Simulation summary

ordered InSb<sub>0.75</sub>P<sub>0.25</sub> (space group P-43m)
functional: LDA
Vickers hardness (empirical estimate): 3.391 GPa
longitudinal speed of sound in a polycrystal: 3.770 km/s
transverse speed of sound in a polycrystal: 1.986 km/s
elastic Debye temperature: 210.0 K

Ca<sub>2</sub>ScSbO<sub>6</sub> (space group I4/m)
functional: WC
remark: doubtful
hole mass (harmonic mean over directions): 2.033 m_e

La<sub>2</sub>Sc<sub>2</sub>Si<sub>3</sub> (space group P-6m2), at 1.5 GPa
functional: r²SCAN
volume: 28.5 Å³/atom

ordered MgS<sub>0.5</sub>Se<sub>0.5</sub> (space group P3m1)
functional: vdW-DF-C09
volume: 25.0 Å³/atom

2H-copper gallium oxide
functional: PW91
energy of formation: -1.33 eV/atom

InGaPAs (space group Pmm2)
functional: PET-OMat-S (machine-learned potential)
volume: 25.1 Å³/atom

AlB2-type magnesium diboride (space group P6/mmm), +4.5% uniaxial strain along [1-100], other dimensions held
functional: r²SCAN
density of states at the Fermi level: 0.222 states/eV per atom
mean Fermi velocity: 8.774 10⁵ m/s
energy relative to the unstrained cell: 24.88 meV/atom
uniaxial stress, positive in tension: 18.10 GPa

iron(II) oxide (space group Fm-3m), +2% biaxial strain in the (001) plane
functional: GGA-PBEsol
density of states within about 0.2 eV of the Fermi level: 0.711 states/eV per atom
mean Fermi velocity: 3.249 10⁵ m/s
spin polarisation near the Fermi level: -66.83 %
largest spin moment on one atom: 3.482 μB
measured: FeO (Fm-3m): ordered moment = 4.03 μB (for Fe, for the composition Fe₀.₉₉O, at 8 K, by neutron diffraction, on a powder)

SnGeSi (space group Pmm2), -0.75% uniaxial strain along [001]
functional: GGA-PBE
density of states within about 0.4 eV of the Fermi level: 0.089 states/eV per atom

NbSe<sub>2</sub>Br<sub>2</sub> (space group C2/m), +3.6% biaxial strain in the (001) plane
functional: LDA
calculated smallest direct gap: 0.646 eV

ordered Mg<sub>0.5</sub>Cd<sub>0.5</sub>Se (space group Pmn2<sub>1</sub>)
functional: GGA-PBEsol
energy relative to the I-42d order: 0.134 meV/atom

Ge2SbGaTe5 (space group P3m1), +1% biaxial strain in the (0001) plane
functional: r²SCAN+rVV10
remark: doubtful
density of states within about 0.2 eV of the Fermi level: 0.189 states/eV per atom